Simulation summary

We ran PBE on Sc2Co3Ga9 [Cmcm] and found that its lattice constant a is 12.57 Å, its lattice constant b is 7.272 Å and its lattice constant c is 9.238 Å.
We ran PBEsol on NbO5W [I4mm, No. 107] (under 3 GPa pressure) and found that its lattice constant a is 5.230 Å, its lattice constant c is 9.171 Å, its density is 4.722 g/cm³, its mean distance to the nearest neighbour is 1.862 Å, its shortest distance from Nb to its first shell of neighbours is 1.883 Å and its longest distance from Nb to its first shell of neighbours is 1.925 Å.
We ran PBEsol on TiSn3S8 [R-3m] (+1.5% biaxial strain in the (0001) plane) and found that its lattice constant a is 7.434 Å, its lattice constant c is 17.09 Å, its density is 4.022 g/cm³, its mean distance to the nearest neighbour is 2.501 Å, its shortest distance from Sn to its first shell of neighbours is 2.575 Å and its longest distance from Sn to its first shell of neighbours is 2.585 Å.
Experiment gives LiO6Si2V (C2/c) a = 9.634, b = 8.586, c = 5.304 Å (monoclinic pyroxene, 300 K, X-ray powder diffraction, on the paper's own axes). When LiO6Si2V clinopyroxene [C2/c, No. 15] is calculated with PBE+U, the lattice constant a is 9.776 Å, the lattice constant b is 8.746 Å, the lattice constant c is 5.386 Å and the β of the conventional cell is 109.9 °.
We ran PBEsol on Al2AsGa4P5 [Pmm2, No. 25] (-1% uniaxial strain parallel to [010]) and found that its lattice constant a is 3.880 Å, its lattice constant b is 3.841 Å, its lattice constant c is 16.52 Å, its density is 3.795 g/cm³, its mean distance to the nearest neighbour is 2.363 Å and its shortest distance from Ga to its first shell of neighbours is 2.354 Å.
We ran PBE on MoMnCdAl9 [P-6m2] and found that its lattice constant a is 8.772 Å, its lattice constant c is 2.981 Å, its density is 4.231 g/cm³ and its mean distance to the nearest neighbour is 2.637 Å.
When GeN8Si2Sn3 [Pm, No. 6] ((001) biaxial strain, ε = +2.4%) is calculated with PBEsol, the lattice constant a is 8.431 Å, the lattice constant b is 3.253 Å, the lattice constant c is 8.200 Å, the density is 5.122 g/cm³, the mean distance to the nearest neighbour is 1.854 Å and the shortest distance from Sn to its first shell of neighbours is 2.001 Å.
Measurements on O2Ti (phase not stated) find a density of 4.26 g/cm³ (theoretical density). When O2Ti [P42/nmc, No. 137] is calculated with PBE, the lattice constant a is 3.394 Å, the lattice constant c is 5.315 Å, the density is 4.333 g/cm³ and the mean distance to the nearest neighbour is 1.895 Å.
When AgGd5S8 [I-4, No. 82] is calculated with PBE+U, the lattice constant a is 8.413 Å and the lattice constant c is 8.467 Å.
When a 2D slab of CrFeO4 (uniaxial strain of -3% in the sheet plane, transverse to the shortest primitive vector) is calculated with PBEsol, the lattice constant a is 2.866 Å, the lattice constant b is 4.778 Å, the mean distance to the nearest neighbour is 1.873 Å, the height between the outermost atoms is 1.926 Å, the shortest distance from Fe to its first shell of neighbours is 1.866 Å and the longest distance from Fe to its first shell of neighbours is 1.881 Å.
When MoN2W [P3m1, No. 156] is calculated with LDA, the lattice constant a is 2.825 Å, the lattice constant c is 11.35 Å, the density is 13.04 g/cm³, the mean distance to the nearest neighbour is 2.138 Å, the shortest distance from N to its first shell of neighbours is 2.116 Å and the longest distance from N to its first shell of neighbours is 2.218 Å.
When O8Ti3Zr [Cm, No. 8] (+1% uniaxial strain parallel to [100]) is calculated with PBEsol, the lattice constant a is 10.67 Å, the lattice constant b is 3.828 Å, the lattice constant c is 7.631 Å, the density is 4.145 g/cm³, the mean distance to the nearest neighbour is 1.932 Å and the shortest distance from O to its first shell of neighbours is 1.891 Å.
When C2Fe14Ga3Tb2 [C2/m, No. 12] is calculated with PBE, the lattice constant a is 9.737 Å, the lattice constant b is 8.560 Å, the lattice constant c is 6.513 Å and the β of the conventional cell is 98.70 °.
We ran PBE on Al2HfO6Sr [Imm2, No. 44] (-3% uniaxial strain parallel to [100]) and found that its lattice constant a is 5.223 Å, its lattice constant b is 7.598 Å, its lattice constant c is 5.287 Å, its density is 6.586 g/cm³, its mean distance to the nearest neighbour is 1.970 Å and its shortest distance from Sr to its first shell of neighbours is 2.315 Å.
We ran PBE on AlAs2Ga3P2 [Pmm2, No. 25] (-1% uniaxial strain parallel to [001]) and found that its lattice constant a is 3.990 Å, its lattice constant b is 3.991 Å, its lattice constant c is 11.12 Å, its density is 4.201 g/cm³, its mean distance to the nearest neighbour is 2.416 Å and its shortest distance from Al to its first shell of neighbours is 2.396 Å.
We ran PBEsol on PbGeC2 [P-4m2] (-1% uniaxial strain along [110]) and found that its lattice constant a is 3.438 Å, its lattice constant c is 4.987 Å, its density is 8.562 g/cm³, its mean distance to the nearest neighbour is 2.072 Å, its shortest distance from Pb to its first shell of neighbours is 2.243 Å and its longest distance from Pb to its first shell of neighbours is 2.243 Å.